DFT results

According to r2SCAN+rVV10, 2H-lead(II) iodide in P-3m1 has a volume per atom of 43 Å3/atom. In the lab, it shows a volume of 41.79 Å³/atom (diffraction). According to OFR2, Ti4PdAu in Cmmm has a volume per atom of 16 Å3/atom. According to PET-OMAD-S (machine-learned potential), zinc telluride in P6_422 has a volume per atom of 25 Å3/atom. Experimentally, ZnTe (F-43m) has a volume of 28.22 Å³/atom (diffraction). At the PET-OMat-S (machine-learned potential) level, Pb4SSe2Te in Cmmm shows a volume per atom of 30 Å3/atom. According to PBEsol, Ca3Sn2PbTe6 (calcium tin lead telluride) in C2/m has a volume per atom of 32 Å3/atom. At the LDA level, MgCd3Se2Te2 in P3m1 (P = 8 GPa) shows a volume per atom of 26 Å3/atom. According to r²SCAN, Ba3GeO5 in P-43m has a volume per atom of 19 Å3/atom. According to r²SCAN, Ba2SeH2 in Fmmm has a volume per atom of 24 Å3/atom.